Q: What does SevenNet-l3i5 (machine-learned potential) give for Al2 As2 Ga1 P1 (#156) (+1% uniaxial deformation along [0001])?
A: The mean atomic volume is 23 A^3/atom.

Q: What does vdW-DF-cx give for Ca1 Hf2 O6 Sr1 (#123)?
A: The enthalpy of formation is -3.5 eV/atom.

Task: estimate the r²SCAN result for InSc3N4 (Pmm2) (+3% biaxial strain in the (001) plane, other dimensions held).
Answer: avg. NN distance r<sub>NN</sub> 2.167 Å, minimum first-shell distance around Sc 2.121 Å and longest Sc bond length in the first coordination shell 2.345 Å

Q: What does PBE+U give for Cs1 Fe1 O7 Ta2 (#26)?
A: The unit cell dimension a is 11.36 Å, the unit-cell edge length b is 5.180 Å and the c-axis length is 5.364 Å.

Task: estimate the optB88-vdW result for Pt2Mo-type VNi<sub>2</sub>.
Answer: density of states within about 0.2 eV of the Fermi energy 0.850 states/eV per atom and mean Fermi velocity ⟨v<sub>F</sub>⟩ 3.562 10⁵ m/s

Q: What does RPBE give for Fe1 Si2 (#69)?
A: The density of states within about 0.4 eV of the Fermi energy is 0.422 states/eV per atom and the maximum local spin moment is 1.036 Bohr magnetons.

Q: What does r²SCAN give for SnSiO4 (I-4) (on the lattice of GeSiO4)?
A: The CBM effective mass is 0.52 mₑ.

Task: estimate the GGA-PBE result for Cs1 F6 K1 Pt1 (#216).
Answer: calculated minimum vertical band gap 2.655 eV

Task: estimate the PET-MAD-S 1.6 (machine-learned potential) result for H2 Sc1 Ta1 (#47).
Answer: lowest optical phonon frequency at Γ (imaginary shown as negative) 180.7 1/cm

Measurements on unstrained BaZr0.5Sn0.5O3 (alloy, Pm-3m) find a band gap of 4.2 eV (UV-vis diffuse reflectance at room temperature).
Task: estimate the HSE06@PBE result for Ba2ZrSnO6 (P4/mmm) (+1.2% biaxial strain in the (110) plane).
Answer: calculated energy gap 5.0 eV

Task: estimate the GGA-PBE result for Ta1 W2 (#139).
Answer: density of states within about 0.2 eV of the Fermi energy 0.388 states/eV per atom and mean Fermi velocity ⟨v<sub>F</sub>⟩ 8.106 10⁵ m/s

Q: What does DFT-LDA give for Hf3 N6 Nb1 Ti2 (#12)?
A: The calculated energy gap is 0.0 eV.

Q: What does GGA-PBEsol give for As1 Ga8 P7 (#146)?
A: The mean atomic volume is 19 A^3/atom.

Task: estimate the GGA-PBEsol result for As4 In6 N1 P1 (#25).
Answer: unit cell dimension a 4.142 Å, unit-cell edge length b 12.54 Å, c-axis length 5.818 Å, density 5.678 g cm⁻³ and avg. NN distance r<sub>NN</sub> 2.450 Å

Experiment gives unstrained CdTe (F-43m) a band gap of 1.47 eV (direct).
Task: estimate the r²SCAN result for zinc-blende CdTe (#216) (+1.2% uniaxial deformation along [111]).
Answer: calculated minimum vertical band gap 1.110 eV

Task: estimate the GGA-PBE result for cubic KAlO<sub>2</sub> (remark: doubtful).
Answer: m<sub>h</sub>* (harmonic average over directions) 1.778 mₑ

Q: What does GGA-PBEsol give for Al1 N2 Sc1 (#6)?
A: The CBM effective mass is 0.33 mₑ.

Task: estimate the GGA-PBE result for rhodochrosite (CMnO3).
Answer: lowest optical phonon frequency at Γ (imaginary shown as negative) 143.8 1/cm

Q: What does GGA-PBEsol give for Al1 In1 P2 (#115) (-1.5% biaxial strain parallel to (001))?
A: The mean atomic volume is 22 A^3/atom.

When Cd0.5Zn0.5S0.5Se0.5 (wurtzite, P63mc) is measured, the band gap is 2.43 eV (film, 300 K, optical transmission).
Task: estimate the GW (G0W0 from PBE) result for Cd1 S1 Se1 Zn1 (#156) (under 4 GPa pressure).
Answer: calculated energy gap 1.6 eV

Q: What does PBE+D3(BJ) give for beta-Mg<sub>2</sub>Si?
A: The lowest optical phonon frequency at Γ (imaginary shown as negative) is 269.6 1/cm.

Q: What does SevenNet-0 (machine-learned potential) give for TaNbC2 (Fd-3m)?
A: The enthalpy of formation is -0.6 eV/atom.

Q: What does rSCAN give for L10 TiRh (+1.2% biaxial strain parallel to (001))?
A: The density of states within about 0.2 eV of the Fermi energy is 1.156 states/eV per atom and the mean Fermi velocity ⟨v<sub>F</sub>⟩ is 3.685 10⁵ m/s.

Task: estimate the DFT-LDA result for Mo1 O4 W1 (#14) (remark: doubtful).
Answer: density of states within about 0.4 eV of the Fermi energy 0.351 states/eV per atom